{"compound": "zinc-blende SnC(110) surface", "space_group": "#216", "system": "H-passivated thin film, t = 5.3 Å", "method": "PBEsol", "VBM depth below vacuum [eV]": 4.68}
{"compound": "ordered Hf0.5Zr0.5C(100) surface", "space_group": "#129", "system": "film thickness 8.2 Å", "method": "PBE", "density of states within about 0.2 eV of the Fermi energy [states/eV per atom]": 0.421}
{"compound": "GaAlNAs(11-20) surface", "space_group": "#160", "system": "film thickness 5.3 Å", "method": "PBEsol", "remark": "doubtful: it includes the strain energy of another functional's geometry", "surface formation energy [J/m2]": 0.62}
{"compound": "AlB2-type TiB2", "space_group": "P6/mmm", "system": "neutral O interstitial, 24-atom cell, B-rich", "method": "PBE", "remark": "doubtful: it includes the strain energy of another functional's geometry", "formation energy [eV]": 2.89}
{"compound": "ordered Sn0.5Ge0.5S1.5Se0.5", "space_group": "#12", "system": "neutral Cu_i, calculated in a cell of 24 atoms", "method": "LDA", "max. displacement of host atoms [Å]": 0.196}
{"compound": "ordered ScTa0.5Nb0.5Ru2Si2", "space_group": "#6", "method": "PET-OMat-S (machine-learned potential)", "incompressibility [GPa]": 190}
{"compound": "Pb4SnSe4Te", "space_group": "#160", "method": "PW91", "remark": "doubtful: it includes the strain energy of another functional's geometry", "heat of formation [eV/atom]": -0.51}
{"compound": "ordered Na0.5Li0.5Cl", "space_group": "#123", "method": "PBEsol", "static εr": 60.2}
{"compound": "TiPtSi2(010) surface", "space_group": "#26", "system": "film thickness 18.7 Å", "method": "PBE", "theoretical energy gap [eV]": 0.00}
{"compound": "Cs3K3ZnSe4", "space_group": "#186", "method": "PBE0", "theoretical energy gap [eV]": 3.12}
{"compound": "CoCu2", "space_group": "#164", "method": "EAM (force field)", "elastic tensor component C44 [GPa]": 46.10, "ν_VRH": 0.316, "longitudinal sound speed in the polycrystalline material [km/s]": 4.835, "polycrystalline transverse sound velocity [km/s]": 2.506, "Debye temperature from elastic constants [K]": 369.0}
{"compound": "AlB2-type MoB2(11-20) surface", "system": "film thickness 7.5 Å", "method": "PBEsol", "density of states within about 0.2 eV of the Fermi energy [states/eV per atom]": 0.654}
{"compound": "SrAgSF", "space_group": "P4/nmm", "method": "PET-OMat-S (machine-learned potential)", "cell volume per atom [Å^3/atom]": 19.3}
{"compound": "delafossite PdCoO2", "space_group": "R-3m", "system": "(11-20) surface, 5.7 Å film", "method": "PBE", "work function Φ [eV]": 4.80, "experiment": "PdCoO2 (R-3m): work function = 7.8 eV (single crystal, (0001) face, scanning tunnelling microscopy)"}
{"compound": "ordered W0.5Mo0.5Se2", "space_group": "#164", "system": "neutral W_i, 36-atom simulation cell, with respect to the elemental phases", "method": "MACE-MPA-0 (machine-learned potential)", "remark": "doubtful: it includes the strain energy of another functional's geometry", "formation energy [eV]": 4.42}
{"compound": "NiPS3", "space_group": "#12", "method": "PBE+D3(BJ)", "remark": "not the ground state", "density of states within about 0.2 eV of the Fermi energy [states/eV per atom]": 0.293, "spin polarisation in the vicinity of the Fermi level [%]": -1.22, "largest on-site spin moment [μB]": 1.187, "experiment": "ordered moment = 1.05 μB (monoclinic layered honeycomb, for Ni, quoted from earlier experiment)"}
{"compound": "ordered Cd0.25Hg0.75Te", "space_group": "#25", "system": "Al_Hg (site 1 of 4), on 1 of 12 sublattice sites", "method": "r2SCAN", "cell parameter a [Å]": 4.631, "b-axis lattice constant [Å]": 18.82, "c lattice constant [Å]": 6.509, "mean distance between the dopant and its 4 nearest neighbours [Å]": 2.665, "relative change in volume per atom [%]": -0.235}
{"compound": "ordered In0.8Al0.2Sb(11-20) surface", "space_group": "#160", "system": "film thickness 9.1 Å", "method": "PET-OMat-S (machine-learned potential)", "surface formation energy [J/m2]": 0.37}
{"compound": "B5N3As2", "space_group": "#160", "method": "PET-OMat-S (machine-learned potential)", "incompressibility [GPa]": 192}
{"compound": "Ba2ScTaO6", "space_group": "#25", "system": "neutral H_i, calculated in a cell of 30 atoms", "method": "PBE", "max. displacement of host atoms [Å]": 0.284}
{"compound": "Al2Cu", "system": "slab cut parallel to the (100) plane, roughly 9 Å in thickness, outermost Al sites occupied by Co", "method": "PBE", "density of states within about 0.2 eV of the Fermi energy [states/eV per atom]": 0.684, "largest on-site spin moment [μB]": 0.577}
{"compound": "Cu2Sb-type MnAlGe", "space_group": "P4/nmm", "system": "neutral Al-on-Mn antisite, 24-atom cell", "method": "revTPSS", "density of states within about 0.4 eV of the Fermi energy [states/eV per atom]": 0.428, "spin polarisation in the vicinity of the Fermi level [%]": -22.59, "net spin magnetic moment per cell [μB]": 11.88, "largest on-site spin moment [μB]": 2.152}
{"compound": "Li2GaPTe(110) surface", "space_group": "#123", "system": "film thickness 7.6 Å", "method": "PBEsol", "mean nearest-neighbor separation [Å]": 2.521, "slab thickness between the outermost nuclei [Å]": 5.481, "shortest interatomic distance [Å]": 2.385}
{"compound": "CaF2", "system": "slab cut parallel to the (111) plane, roughly 13 Å in thickness, outermost F sites occupied by Br", "method": "PBEsol", "VBM depth below vacuum [eV]": 7.53}